First-principles data

When unstrained BaTiO3 (tetragonal, P4mm) is measured, the smallest direct gap is 3.13 eV (single crystal, 298 K, from k^2 extrapolation, optical absorption edge). We ran revPBE on orthorhombic perovskite barium metatitanate (+1.2% biaxial strain in the (100) plane) and found that its calculated smallest direct gap is 3.215 eV.
We ran SevenNet-0 (machine-learned potential) on AgCuPdSn (Pm) (+2.4% biaxial strain in the (100) plane, other dimensions held) and found that its energy relative to the unstrained cell is 12.31 meV/atom and its mean in-plane stress, positive in tension is 4.551 GPa.
When Cs3Bi (phase not stated) at ambient pressure is measured, the density is 5 g/cm³ (X-ray density). When Cs3Bi (tricesium bismuthide) (Fm-3m) (at 2 GPa) is calculated with DFT (LDA), the lattice constant a is 8.631 Å, the density is 6.279 g/cm³, the mean distance to the nearest neighbour is 3.737 Å and the mean distance from the Bi site to its 8 nearest neighbours is 3.737 Å.
When Ba2SrTi3O9 (Cmmm) (+2.4% uniaxial strain along [100]) is calculated with DFT (r2SCAN), the hole mass (harmonic mean over directions) is 1.212 m_e, the energy relative to the unstrained cell is 6.226 meV/atom and the uniaxial stress, positive in tension is 6.844 GPa.
When Cs4LiFeBr8 (P4/mmm) (+4.5% biaxial strain in the (001) plane) is calculated with DFT (PBE), the magnetic moment is 0.21 μB/atom.
We ran SCAN on ZrSnO4 (Pc) and found that its hole mass (harmonic mean over directions) is 2.532 m_e.
We ran revPBE+D3(BJ) on Al3P2As (P3m1) (+1.6% biaxial strain in the (0001) plane) and found that its electron effective mass is 0.33 m_e.
In the lab, TaN (P-62m) shows a volume of 11.34 Å³/atom (diffraction). We ran DFT (PBEsol) on epsilon-tantalum(III) nitride (P-62m) and found that its volume is 11.2 Å³/atom.
We ran DFT (r2SCAN) on AlBN2 (P3m1) (at 5 GPa) (remark: doubtful) and found that its electron effective mass is 0.76 m_e.
We ran GFN1-xTB (tight binding) on ordered Sn0.5Ge0.5 (Imm2) and found that its volume is 28.3 Å³/atom.
When TaWO5 (Amm2) is calculated with DFT (r2SCAN), the density of states within about 0.2 eV of the Fermi level is 0.421 states/eV per atom.
We ran HSE06@PBE on Cd5ZnSSe5 (Cm) and found that its calculated smallest direct gap is 1.459 eV.
When unstrained BN (hexagonal, P63/mmc) is measured, the band gap is 5.96 eV (quasi-direct). When h-BN (P63/mmc) (-2.4% uniaxial strain along [1-100], other dimensions held) is calculated with DFT (LDA), the calculated band gap is 3.50 eV.
As measured, Al (Fm-3m) has a volume of 16.60 Å³/atom (diffraction). We ran rSCAN on α-aluminium and found that its volume is 15.9 Å³/atom.
In experiments on Ba2BiTaO6 (R-3), the band gap is 3.2 eV (film, 40 nm, optical absorption). When Ba2BiTaO6 (R-3) is calculated with SCAN, the calculated smallest direct gap is 2.808 eV.
Experiment gives AlPO4 (P3221) a formation enthalpy of -1734 kJ/mol (298.15 K, HF solution calorimetry of Juza et al.). When AlPO4 (P21) is calculated with DFT (PBE), the formation energy is -2.67 eV/atom.
We ran DFT (LDA) on ScGe2SbTe5 (P3m1) and found that its hole mass (harmonic mean over directions) is 0.148 m_e.
When an atomically thin sheet of NbTeSe is calculated with DFT (LDA), the mean distance to the nearest neighbour is 2.627 Å, the height between the outermost atoms is 3.462 Å, the lattice constant a is 3.498 Å and the mean distance from the Te site to its 3 nearest neighbours is 2.771 Å.
When InAlO3 (Cm) (-3% biaxial strain in the (001) plane) is calculated with DFT (PBEsol), the volume is 10.7 Å³/atom.
When Co2Ni (P-3m1) is calculated with DFT (PBEsol), the magnetic moment is 1.30 μB/atom.
Measurements on TiO2 (P42/mnm) find a volume of 10.40 Å³/atom (diffraction). We ran MACE-MPA-0+D3(BJ) (machine-learned potential) on TiO2 (P42/nmc) and found that its volume is 10.0 Å³/atom.
When TaWN2 (Pmm2) (-3% biaxial strain in the (100) plane) is calculated with DFT (PBE), the volume is 10.1 Å³/atom.
Measurements on unstrained TeVO4 (P21/c) find a volume of 13.41 Å³/atom (diffraction). We ran PET-OMat-S (machine-learned potential) on alpha-TeVO4 (+1.5% uniaxial strain along [100]) and found that its volume is 13.4 Å³/atom.
As measured, ZrO2 (tetragonal, P42/nmc) has a smallest direct gap of 5.87 eV (film, nanostructure, 5 nm layers in Al2O3 nanolaminate, Al2O3 absorption subtracted, optical transmission and reflection). We ran HSE06@PBE on ZrO2 (zirconium(IV) oxide) (P42/nmc) and found that its calculated smallest direct gap is 6.191 eV.
When ScRh6AsP3 (P-6) is calculated with DFT (PBEsol), the calculated band gap is 0.00 eV.
When In3Ga3AlSb7 (R3m) is calculated with r2SCAN+D3(BJ) (remark: doubtful: it includes the strain energy of another functional's geometry), the formation energy is -0.18 eV/atom.
When ScAg2 (I4/mmm) is calculated with MACE-MPA-0 (machine-learned potential), the formation energy is -0.31 eV/atom.
We ran PBEsol+D3 on InGaPAs (P3m1) (-2.4% biaxial strain in the (0001) plane) and found that its volume is 22.9 Å³/atom.
Experimentally, LiBr (Fm-3m) has a volume of 20.81 Å³/atom (diffraction). We ran PBE+D3(BJ) on rocksalt lithium bromide (Fm-3m) and found that its volume is 19.5 Å³/atom.
We ran DFT (PBEsol) on SnSb (tin antimonide) (Pmna) (-2% biaxial strain in the (001) plane) (remark: doubtful: the k-mesh, or the interpolation on it, may be too coarse) and found that its density of states within about 0.2 eV of the Fermi level is 0.526 states/eV per atom.
We ran DFT (r2SCAN) on AlNbC2 (P-6) and found that its density of states within about 0.4 eV of the Fermi level is 0.432 states/eV per atom.
When WNbO4 (P-6m2) is calculated with PBE+D3(BJ), the volume is 11.9 Å³/atom.